First-principles data

Q: What does DFT-r2SCAN give for ZnMg₃S₄ (Cmmm, No. 65)?
A: The volume is 17.3 Å³/atom.

Task: estimate the PET-MAD-S 1.6 (machine-learned potential) result for Au5Cu3Sn8 (P2/m).
Answer: shear modulus (Hill average) 24.62 GPa, Young's modulus (Hill average) 67.09 GPa, Poisson's ratio (Hill average) 0.363, longitudinal speed of sound in a polycrystal 3.322 km/s, transverse speed of sound in a polycrystal 1.542 km/s and elastic Debye temperature 186.5 K

Task: estimate the rigid-ion Morse (force field) result for rutile SnO2 (P42/mnm) (+1% uniaxial strain along [001]).
Answer: volume 12.0 Å³/atom
Experiment gives unstrained SnO2 (P42/mnm) a volume of 11.91 Å³/atom (diffraction).

Task: estimate the DFT-r2SCAN result for Y3AlN4 (R-3m).
Answer: volume 13.0 Å³/atom

Q: What does PET-OMat-S (machine-learned potential) give for Nb₂Ta₃C₅ (C2/m, No. 12) (-1.2% biaxial strain in the (010) plane)?
A: The volume is 11.1 Å³/atom.

Q: What does DFT-PBE give for InPS₄ (I4̄, No. 82) (+2% biaxial strain in the (001) plane, other dimensions held)?
A: The energy relative to the unstrained cell is 1.697 meV/atom and the mean in-plane stress, positive in tension is 0.578 GPa.

Task: estimate the PET-OMat-S (machine-learned potential) result for NiMoSi (F4̄3m, No. 216).
Answer: volume 14.5 Å³/atom

Q: What does PET-OMat-S (machine-learned potential) give for RuNbB (P6̄2m, No. 189)?
A: The bulk modulus is 261 GPa.

Q: What does DFT-r2SCAN give for body-centered cubic Al (remark: doubtful)?
A: The energy relative to the hcp structure is 82.68 meV/atom.

Q: What does DFT-PBE give for GaInAl₂O₆ (R3, No. 146) (+1% biaxial strain in the (0001) plane)?
A: The mean electron mass is 0.29 m_e.

Task: estimate the DFT-PBEsol result for cubic GaSb (on the lattice of GaBi).
Answer: longitudinal speed of sound in a polycrystal 3.610 km/s, transverse speed of sound in a polycrystal 2.303 km/s and elastic Debye temperature 238.1 K
Measurements on unstrained GaSb (F-43m) find a longitudinal speed of sound of 4.3 km/s, a transverse speed of sound of 2.52 km/s and a Debye temperature of 266 K.

Task: estimate the PBE+D3(BJ) result for MoTi₂NbS₈ (P6̄m2, No. 187) (-0.8% uniaxial strain along [11-20]).
Answer: density of states within about 0.4 eV of the Fermi level 0.400 states/eV per atom, energy relative to the unstrained cell 0.655 meV/atom and uniaxial stress, positive in tension -1.304 GPa

Q: What does PET-OMat-S (machine-learned potential) give for Mg2Be2TeSe3 (R3m)?
A: The lowest optical phonon at the zone centre (negative if imaginary) is 37.02 cm⁻¹.

Q: What does DFT-PBE give for AlGa₅N₆ (Cm, No. 8)?
A: The calculated smallest direct gap is 2.036 eV.

Task: estimate the r2SCAN+D3(BJ) result for NbOCl₃ (P4₂/mnm, No. 136) (at 3 GPa).
Answer: lattice constant a 10.36 Å, lattice constant c 3.769 Å, density 3.535 g/cm³, mean distance to the nearest neighbour 2.174 Å, shortest distance from O to its first shell of neighbours 1.901 Å and longest distance from O to its first shell of neighbours 1.901 Å
Experiment gives NbOCl3 (P42/mnm) at ambient pressure a density of 3.05 g/cm³. Experiment gives NbOCl3 (tetragonal, P42/mnm) at ambient pressure a = 10.87, c = 3.96 Å.

Task: estimate the PET-OMat-S (machine-learned potential) result for MgCd₂BeSe₄ (Pmm2, No. 25).
Answer: volume 25.6 Å³/atom

Task: estimate the DFT-PBEsol result for SiC (P3m1).
Answer: volume 10.4 Å³/atom
When SiC (24-layer polytype, R3m) is measured, the volume is 10.37 Å³/atom (diffraction).

Q: What does rev-vdW-DF2 give for TiO₂ (P3₂21, No. 154) (-1.6% biaxial strain in the (0001) plane)?
A: The energy relative to the unstrained cell is 3.358 meV/atom and the mean in-plane stress, positive in tension is 0.806 GPa.

Q: What does DFT-PBE give for Fe2CoNi (P4/mmm) (-2.25% biaxial strain in the (001) plane)?
A: The volume is 11.5 Å³/atom.

Q: What does WC give for Pd₉PtFe₂ (P4/mmm, No. 123)?
A: The net moment is 0.76 μB/atom.

Q: What does MS2 give for PtMnAs (F4̄3m, No. 216) (spins ferromagnetic)?
A: The density of states within about 0.4 eV of the Fermi level is 0.318 states/eV per atom, the spin polarisation near the Fermi level is 61.91 % and the largest spin moment on one atom is 3.838 μB.

Q: What does PET-OMat-S (machine-learned potential) give for TaScBa₂O₆ (P4/mmm, No. 123) (+1% biaxial strain in the (110) plane)?
A: The energy relative to the unstrained cell is 2.453 meV/atom and the mean in-plane stress, positive in tension is 2.678 GPa.

Task: estimate the WC result for CsCl-type CoHf (on the lattice of HfRu).
Answer: net moment 0.45 μB/atom

Q: What does vdW-DF-cx give for cubic TiCaO₃ (Pm3̄m, No. 221) (+2% biaxial strain in the (001) plane)?
A: The calculated band gap is 1.75 eV.
In the lab, unstrained TiCaO3 (orthorhombic perovskite, Pnma) shows a band gap of 3.62 eV (powder, 300 K, UV-vis diffuse reflectance).